Simulation summary

SnHgMgSr (space group F-43m, #216) | DFT-HSE06 | calculated least direct gap: 0.40 eV
ZnNa2F4 (space group P2/c, #13) | DFT-r2SCAN | density: 3.28 g/cm³ | cohesive energy: 3.81 eV/atom
Ge-I | r2SCAN+rVV10 | volume: 22.6 Å³/atom [measured: volume 22.63 Å³/atom (diffraction)]
Cr3Lu2O12 (space group I-4, #82), no spin | r2SCAN+U | formation energy: -2.30 eV/atom
CuS (space group F-43m, #216) | DFT-r2SCAN | volume: 17.2 Å³/atom [measured: CuS (P63/mmc): volume 17.01 Å³/atom (diffraction)]
Mn2B (space group Pnma) | DFT-r2SCAN | largest atomic moment: 2.91 μB | magnetisation: 0.00 T | size of the spin polarisation at Fermi level: 0.0 % | lead of parallel spins over the best other order: -84 meV per magnetic atom
EuCaH4 (space group P21/m, #11) | DFT-PBE | largest atomic moment: 6.51 μB | magnetisation: 1.08 T | lead of parallel spins over the best other order: 2 meV per magnetic atom
Ni4KSe4 (space group Cmmm, #65) | DFT-r2SCAN (remark: the magnetic order is undecided) | largest atomic moment: 0.94 μB | magnetisation: 0.00 T | size of the spin polarisation at Fermi level: 0.0 % | lead of parallel spins over the best other order: -2 meV per magnetic atom
SrLiP (space group P63/mmc, #194) | r2SCAN+rVV10 | density: 3.16 g/cm³ | energy above competing phases: -72 meV/atom | cohesive energy: 3.53 eV/atom
MnSbTe (space group P213, #198) | DFT-r2SCAN | lead of parallel spins over the best other order: 75 meV per magnetic atom
PdHgK2F6 (space group Fm-3m, #225) | DFT-r2SCAN | density: 4.88 g/cm³ | cohesive energy: 3.26 eV/atom
RuCrCl6 (space group R-3, #148), double counting: following, kelvin: 600 | PBEsol+DMFT at 600 K, paramagnetic | gap of the paramagnet by DMFT: 0.0 eV | paramagnet's largest lasting local moment along one axis by DMFT: 3.1 μB | largest instantaneous local moment along one axis by DMFT: 3.22 μB
ordered Rb0.4Na0.6N3 (space group P-1, #2) | DFT-r2SCAN | formation energy: -0.13 eV/atom
Fe3O5 (space group P-1) | r2SCAN+U | largest atomic moment: 3.96 μB | magnetisation: 0.14 T | size of the spin polarisation at Fermi level: 22 % | lead of parallel spins over the best other order: -156.6 meV per magnetic atom
Pd6Gd3Si4 (space group Cmmm, #65), U: 5, valence: 3 | r2SCAN+U, with Gd³⁺ and U = 5 eV | position of the highest filled 4f level by r2SCAN+U: -8.0 eV | position of the lowest empty 4f level by r2SCAN+U: 3.5 eV
Mn(HCO3)2 (space group C2/c, #15), element: H | r2SCAN+U+rVV10 | field gradient Vzz at H: 2.51 10²¹ V/m² | asymmetry η of the gradient at H: 0.17 | quadrupole coupling of ²H: 0.174 MHz | frequency of ²H's highest NQR line: 0.138 MHz
ThTaO4Cl (space group P-1) | DFT-HSE06 | calculated least direct gap: 6.06 eV
InKP (space group C2/m, #12) | r2SCAN+rVV10 | bulk modulus: 34 GPa
VTl2F6 (space group C2/m, #12) | r2SCAN+U (remark: the magnetic order is undecided) | largest atomic moment: 0.79 μB | magnetisation: 0.08 T | lead of parallel spins over the best other order: 0.0 meV per magnetic atom
IrO3 (space group R-3c, #167) | DFT-r2SCAN | density: 9.37 g/cm³ | energy above competing phases: 110 meV/atom | cohesive energy: 4.52 eV/atom | states at Fermi level: 0.44 per eV per atom
PbCs2F6 (space group Amm2, #38) | HSEsol | calculated band gap: 4.36 eV
MnOF (space group C2/m) | r2SCAN+U | largest atomic moment: 3.35 μB | magnetisation: 0.00 T | lead of parallel spins over the best other order: -36 meV per magnetic atom
EuZnSn (space group P63mc) | r2SCAN+rVV10 | shear modulus: 40 GPa | Young's modulus: 95 GPa
Cu2Li2O3 (space group Immm, #71) | DFT-HSE06 | formation energy: -1.24 eV/atom
CaMnO4H2 (space group C2/c, #15) | DFT-PBE | formation energy: -1.79 eV/atom
Cs3LaCl6 (space group Fm-3m) | DFT-r2SCAN | magnetic moment: 0.00 μB/atom
K2AgC2N2 (space group P-1, #2) | DFT-r2SCAN | formation energy: -0.09 eV/atom
Mn4Cu3F14 (space group P3, #143) | DFT-r2SCAN | largest atomic moment: 4.14 μB | magnetisation: 0.77 T | lead of parallel spins over the best other order: 11 meV per magnetic atom
WMnO4 (space group I41md, #109) | r2SCAN+U | calculated band gap: 1.78 eV
wurtzite LiF (space group P63mc, #186) | G0W0 from r2SCAN, before the exciton | calculated band gap by G0W0, before the exciton: 13.19 eV
Zr2Cs3Cl9 (space group R-3m, #166) | r2SCAN+rVV10 | formation energy: -2.29 eV/atom
AlNi4Mn2Mg (space group I41/amd, #141) | DFT-r2SCAN | largest atomic moment: 3.69 μB | magnetisation: 1.20 T | size of the spin polarisation at Fermi level: 42 % | lead of parallel spins over the best other order: 69 meV per magnetic atom